formula  symmetry  case  lab value  method  result
ordered BeIn0.75Al1.25S4  P1  -  -  r²SCAN  calculated band gap Eg 3.0 eV
YBiCl6  P-3  -  -  r²SCAN+D4  mean atomic volume 25 Å3/atom
cobaltic fluoride  C2/m  -  CoF3 (R-3c): volume = 12.09 Å³/atom (diffraction)  r²SCAN+U  mean atomic volume 13 Å3/atom
PH5F4  Cm  -  -  r²SCAN+D4  mean atomic volume 10 Å3/atom
Mg4FeO5  P-1  -  -  r²SCAN+U  maximum local moment m_max 3.44 μB; μ_0M_s 0.00 T; energy of the lowest non-ferromagnetic order relative to the ferromagnetic state -7 meV per magnetic atom
aluminum oxide bromide  Pca21  -  -  rev-vdW-DF2  net spin moment 0.0 μ_B/atom
caesium tetrachlorocadmate  Cmcm  -  -  GGA-PBE  density 2.82 g/cm³; formation energy ΔEcp relative to the most competing phases 16 meV per atom; cohesive energy of the solid 2.80 eV atom⁻¹
CsCrSbAs  I4/mmm  -  -  r²SCAN+rVV10  ΔEf -0.4 eV atom⁻¹
ordered CaMnSb0.5As1.5  Imm2  transition: Néel  -  r²SCAN+rVV10 fit to orders, Monte Carlo  T_N from exchange constants fitted to spin-configuration energies 313 K
HfSiS  P4/nmm  -  -  r²SCAN  density 7.94 g/cm³; formation energy ΔEcp relative to the most competing phases -74 meV per atom; cohesive energy of the solid 5.92 eV atom⁻¹; DOS at the Fermi level 0.12 per eV per atom
EuTl3  C2/m  -  EuTl3 (Pm-3m): volume = 26.26 Å³/atom (diffraction)  r²SCAN  mean atomic volume 30 Å3/atom
BaSr3S4  Pm-3m  -  -  DD-r²SCANH with spin-orbit coupling  calculated band gap Eg 4.1 eV